Calculated properties

When zircon-type hafnium(IV) silicate is calculated with PBEsol, the calculated minimum direct energy gap is 5.499 eV.

When bulk ZnSe (F-43m) is measured, the band gap is 2.7 eV (bulk). When zinc-blende ZnSe(110) surface in F4̄3m (6.0 Å thick film) is calculated with PBE, the calculated bandgap is 2.02 eV.

When Li₂NbO₆Ta(010) surface in Amm2 (13.1 Å thick film) is calculated with PBEsol, the surface energy γ is 0.19 J/m2.

When BaPbS₂(112̄0) surface in R3̄m (4.3 Å thick film) is calculated with SevenNet-0 (machine-learned potential), the surface energy γ is 0.28 J/m2.

We ran PBEsol on ordered Ta₀.₈Nb₀.₂N in Amm2 and found that its unit-cell edge length a is 2.870 Å, its lattice parameter b is 2.928 Å and its c lattice constant is 25.36 Å.

When MoTi(010) surface in Cmmm (11.7 Å thick film) is calculated with PBE, the density of states within about 0.2 eV of the Fermi energy is 1.234 states/eV per atom.

When Ge₂Na₆Zn(010) surface in C2/m (5.2 Å thick film) is calculated with r²SCAN, the work function is 2.25 eV.

When WTe2 (6-layer polytype, Pmn21) is measured, the band gap is 0.03 eV (film, doped, 2 layers, 10 K, ARPES). When a two-dimensional structure of 2H-tungsten(IV) telluride (4-layer-thick film) is calculated with HSE06@PBE (remark: doubtful: the step to a band edge, which was taken from another method's bands, may not hold here), the calculated bandgap is 1.32 eV.